Simulation summary

Formula & Symmetry & System & Functional & Remark & Result & expt. \\
\hline
Ru$_{2}$Ni$_{2}$SiGe & #156 & - & DFT-PBE & - & density of states within about 0.2 eV of the Fermi level 0.729 states/eV per atom & - \\
Rb$_{3}$K$_{2}$Mn$_{3}$O$_{6}$ & #122 & - & DFT (r2SCAN) & - & largest spin moment on one atom 4.290 μB & - \\
SnZnSSe & #160 & - & DFT-PBEsol & doubtful & mean electronic relative permittivity 10.20; long-wavelength refractive index (mean over directions) 3.194 & - \\
Z phase (NbCrN) & - & -1.5% biaxial strain in the (001) plane & DFT (r2SCAN) & - & volume 10.9 Å³ per atom & unstrained NbCrN (P4/nmm): volume 11.36 Å³/atom (diffraction) \\
ordered Ge$_{0.5}$Si$_{0.5}$O$_{2}$ & #18 & +2.4% biaxial strain in the (100) plane & DFT-PBEsol & without LO-TO splitting & top optical phonon 805 cm⁻¹ & - \\
Cr3C2 & Pnma & - & DFT (LDA) & - & density of states within about 0.4 eV of the Fermi level 0.722 states/eV per atom & - \\
alpha-SnSe & #62 & +1.5% shear strain between [001] and [100] & DFT (LDA) & - & calculated smallest direct gap 0.655 eV & unstrained SnSe (orthorhombic layered Pmcn, Pnma): smallest direct gap 1.05 eV (300 K, polarised white-light reflection/transmission) \\
ordered Mg$_{0.75}$Zn$_{0.25}$O & #221 & - & DFT (r2SCAN) & - & calculated smallest direct gap 4.241 eV & - \\
ordered In$_{0.625}$Ga$_{0.375}$Se & #156 & +3.6% shear strain between [0001] and [1-100] & HSE06@PBE & - & calculated smallest direct gap 1.004 eV & - \\
ordered Cd$_{0.75}$Zn$_{0.25}$Te & #8 & - & DFT (LDA) & - & energy of formation -0.36 eV per atom & - \\
ordered Mg$_{0.25}$Zn$_{0.75}$O & #6 & +1.5% biaxial strain in the (010) plane & DFT-PBEsol & - & calculated smallest direct gap 0.985 eV & Mg0.25Zn0.75O (alloy, wurtzite, P63mc): band gap 3.8 eV (film, 300 K, optical absorption) \\
ordered HgS$_{0.75}$Te$_{0.25}$ & #156 & - & DFT-PBEsol & without LO-TO splitting & top optical phonon 272 cm⁻¹ & - \\
ordered InSe$_{0.5}$S$_{0.5}$ & #160 & - & PBE+D3(BJ) & - & hole mass (harmonic mean over directions) 0.162 m_e & - \\
BaPbSn$_{2}$O$_{6}$ & #123 & -1.6% uniaxial strain along [110] & MACE-MPA-0 (machine-learned potential) & - & energy relative to the unstrained cell 2.372 meV/atom; uniaxial stress, positive in tension -3.337 GPa & - \\
Zn$_{4}$As$_{2}$Se & #187 & - & HSE03 & - & calculated band gap 0.00 eV & - \\
HfZrN2 & P4/mmm & - & DFT-PBE & - & elastic Debye temperature 556.9 K & - \\